Computed values

Calculations on ordered Mg0.75Zn0.25S in Pm-3m (biaxial ε_∥ = -2.25%, (001) plane) with RPBE (remark: without LO-TO splitting) yield a highest-frequency Γ mode without LO–TO splitting of 329 1/cm.

With PET-MAD-S 1.6 (machine-learned potential), we obtain for WMoO6 in P4/n (remark: without LO-TO splitting) a highest-frequency Γ mode without LO–TO splitting of 1011 1/cm.

Calculations on Ru2NbTi in Fm-3m with PET-MAD-S 1.6 (machine-learned potential) (remark: without LO-TO splitting) yield a highest-frequency Γ mode without LO–TO splitting of 247 1/cm.

Calculations on wurtzite GaAs with GGA-PBEsol (remark: without LO-TO splitting) yield a highest-frequency Γ mode without LO–TO splitting of 263 1/cm. In experiments on GaAs (P63mc), the highest zone-centre phonon is 267 cm⁻¹ (nanostructure, Raman scattering at room temperature).

With LDA, we obtain for cinnabar HgTe in P3121 (remark: without LO-TO splitting) a highest-frequency Γ mode without LO–TO splitting of 171 1/cm. When HgTe (zinc blende, F-43m) is measured, the highest zone-centre phonon is 116 cm⁻¹ (film, 1.5 K, resonant Raman scattering).

With GGA-PBE, we obtain for Bi12Os4La in Im-3 (remark: without LO-TO splitting) a highest-frequency Γ mode without LO–TO splitting of 159 1/cm.

With GGA-PBE, we obtain for cubic double perovskite NbYBa2O6 (biaxial ε_∥ = +0.5%, (111) plane) (remark: without LO-TO splitting) a highest-frequency Γ mode without LO–TO splitting of 769 1/cm. As measured, unstrained NbYBa2O6 (Fm-3m) has a highest zone-centre phonon of 806 cm⁻¹ (powder, Raman).

With PET-OMat-S (machine-learned potential), we obtain for Ni2RuTiSi8 in Cmmm (remark: without LO-TO splitting) a highest-frequency Γ mode without LO–TO splitting of 380 1/cm.